RuFe2Pd (space group P4/mmm), +1.5% biaxial strain in the (100) plane, other dimensions held by PBEsol (remark: not the ground state) → mean nearest-neighbour (NN) spacing 2.569 Å, d_min(Fe–first shell) 2.546 Å, d_max from Fe to its first coordination shell 3.146 Å
BeO (space group F-43m), +1.6% biaxial strain in the (111) plane, other dimensions held by WC → strain energy per atom 5.906 meV atom⁻¹, ⟨σ∥⟩ (tension positive) 8.505 GPa
MnPt4Ni3 (space group P4mm) by PBEsol → cell volume per atom 13.1 A^3/atom
ordered Ba0.5Ca0.5Mg2P2 (space group P2/m, no. 10) by PBE+D3 → harmonic mean of the directional hole effective masses 0.328 m₀
ordered In0.25Ga0.75N (space group P3m1, no. 156), uniaxial strain ∥ [0001]: -3% by PET-OMat-S (machine-learned potential) → strain energy per atom 10.19 meV atom⁻¹, stress along the uniaxial loading direction (positive for tension) -8.394 GPa
ordered InGa0.5Al0.5O3 (space group R3, no. 146) by MACE-MPA-0+D3(BJ) (machine-learned potential) (remark: without LO-TO splitting) → highest phonon wavenumber at q = 0 (without LO–TO splitting) 649 cm^-1
CaNb5VO16 (space group Amm2, no. 38) by PBE+U → net magnetization 0.00 μB/atom
ordered GeS0.5Se0.5, two-dimensional (2D) nanosheet, +2.4% in-plane biaxial strain by r2SCAN → electron affinity 3.41 eV
Pb3SiO (space group Pm-3m, no. 221) by PBEsol → incompressibility 66 GPa
W3Re7 (space group P3m1, no. 156) by r2SCAN → ρ 20.28 g/cm^3, mean nearest-neighbour (NN) spacing 2.718 Å, a 2.764 Å, cell length c 22.96 Å, average W-site bond length (12 nearest neighbors) 2.819 Å
Cs2CdZnO3 (space group Pc, no. 7), (100) plane strained biaxially by +1% by SevenNet-l3i5+D3(BJ) (machine-learned potential) → cell volume per atom 19.4 A^3/atom
cubic GaAs, (001) plane strained biaxially by +1.5% by r2SCAN → cell volume per atom 23.1 A^3/atom [lab value: unstrained GaAs (F-43m): volume 22.59 Å³/atom (diffraction)]
MnAl2B6 (space group C2/m, no. 12) by MACE-MPA-0 (machine-learned potential) (remark: without LO-TO splitting) → highest phonon wavenumber at q = 0 (without LO–TO splitting) 800 cm^-1
CoNiAl2 (space group P2/m), +1.5% biaxial strain in the (010) plane, other dimensions held by WC → net magnetization 0.19 μB/atom
MnTe (space group Fm-3m, no. 225), (111) plane strained biaxially by +1% by PBEsol (remark: not the ground state) → D(EF) 0.738 states/eV per atom, average band velocity magnitude at EF 5.237 10⁵ m/s, degree of spin polarisation around EF -34.37 %, largest single-site spin moment (m_max) 3.913 μB, strain energy per atom 1.205 meV atom⁻¹, ⟨σ∥⟩ (tension positive) 0.844 GPa [lab value: unstrained MnTe (P63/mmc): ordered moment 4.35 μB (single crystal, for Mn, single-crystal neutron diffraction at 90 K)]
AlGaNP (space group Pm) by PET-OMat-S (machine-learned potential) (remark: without LO-TO splitting) → highest phonon wavenumber at q = 0 (without LO–TO splitting) 669 cm^-1